We ran DFT (r2SCAN) on the (02-21) surface of Ti15TaS32 in R-3m and found that its surface energy γ is 0.63 J m-2.
When CoNbO₄ (1 1 0) in C2/m, monoclinic (atoms: as cut) is calculated with band alignment in G0W0 (on r2SCAN's bands), the G0W0 ionization potential is 6.40 eV and the EA (G0W0) is 4.58 eV.
When Ba₃(AsO₄)₂ in R3̄m, rhombohedral is calculated with hybrid DFT (HSE06), the cell volume per atom is 15.9 Å3/atom. Experiment gives it a volume of 15.63 Å³/atom (diffraction).
We ran DFT (r2SCAN) on Zr₂TaFe₈Al in R3m, rhombohedral and found that its bulk modulus B_0 is 150 GPa.
When L21 DyAg₂In is calculated with DFT (r2SCAN) (remark: 4f moments left out), the magnetization M is 0.00 Bohr magnetons per atom.
When NiIrSi in F4̄3m, cubic is calculated with DFT (r2SCAN), the bulk modulus B_0 is 233 GPa.
When the (130) surface of Zr3SiN in Cmcm is calculated with r2SCAN+rVV10, the electron work function is 3.84 eV.
When AgAl3As2Te2 in P-4m2 is calculated with HSE06 with spin-orbit coupling where it matters, averaged at 300 K, over all directions, the avg. m_h* at the HSE06 level is 0.67 m_0.
We ran r2SCAN+rVV10 on Sr₃Pd₃Sn in Cmcm, orthorhombic and found that its bulk modulus B_0 is 54 GPa.
When Sr₄Os₆O₁₉ in I23, cubic is calculated with DFT (r2SCAN), the calculated E_g (direct) is 0.18 eV.
We ran the study of adsorption in HSE06+D4 (starting from r2SCAN+rVV10's structures) on UCl₄F (1 1 0) in I4/m, tetragonal and found that its adsorption energy E_ads of CO calculated using HSE06 with the D4 dispersion correction is -0.13 eV.
When Ta₂NbC₂ (1 0 1̄) in C2/c, monoclinic is calculated with DFT (r2SCAN), the electron work function is 4.05 eV.
When NiCd4In7Sn4As16 in I-4 is calculated with r2SCAN+rVV10, the magnetization M is 0.00 Bohr magnetons per atom.
We ran the study of doping limits (r2SCAN+rVV10, against HSE06's band edges) on Mg2ZnSeS2 in Cmc21 and found that its n-type doping limit below the conduction band minimum is 0.19 eV, its Fermi-level limit for hole doping, measured upward from the top of the valence band is 0.15 eV and its minimum of the electron and hole doping limits is 0.15 eV.
When Y₄CS₃ in R3̄m, rhombohedral is calculated with r2SCAN+rVV10, the calculated band gap is 0.00 eV.
We ran r2SCAN+rVV10 on spinel Mg₂GeO₄ and found that its bulk modulus B_0 is 181 GPa. Experimentally, it has a bulk modulus of 179 GPa (spinel, single crystal, 298 K, adiabatic).
When TiTaN in Pmn2₁, orthorhombic is calculated with DFT-PBEsol, the magnetization M is 0.00 Bohr magnetons per atom.
We ran DFT (r2SCAN) on Fe₇Ir in P6̄m2, hexagonal and found that its maximum magnetic moment on an individual atom is 2.95 Bohr magnetons, its magnetization is 2.37 T and its modulus of the electron spin polarization P(E_F) is 62 %.
We ran DFT (r2SCAN) on C16 Zr₂Ni (1 0 0) (spin-unpolarized) and found that its electron work function is 3.74 eV.
When the (100) surface of Ba4CaSn11O16 in Pm is calculated with DFT (r2SCAN), the surface energy γ is 0.40 J m-2.
When Ga₂VO₄ in Imma, orthorhombic is calculated with hybrid DFT (HSE06), the calculated band gap is 0.50 eV.
When Bi2Sb2Te3Se3 in R3m is calculated with a fit to the RPA's screening (on r2SCAN's bands), the screening wave vector is 1.17 Å⁻¹.
When AgInSnSe4 in I-4 is calculated with HSE06+D3, the calculated E_g (direct) is 1.58 eV, the calculated energy gap including spin-orbit interaction is 1.46 eV, the density ρ is 5.84 g/cc and the signed distance to the hull of all other phases (positive above) is 8 meV per atom. Measurements on AgInSnSe4 (tetragonal) find a band gap of 0.94 eV.
We ran hybrid DFT (HSE06) on rock-salt YBi and found that its calculated band gap is 0.00 eV. Experiment gives it a band gap of 0 eV (metallic, no gap).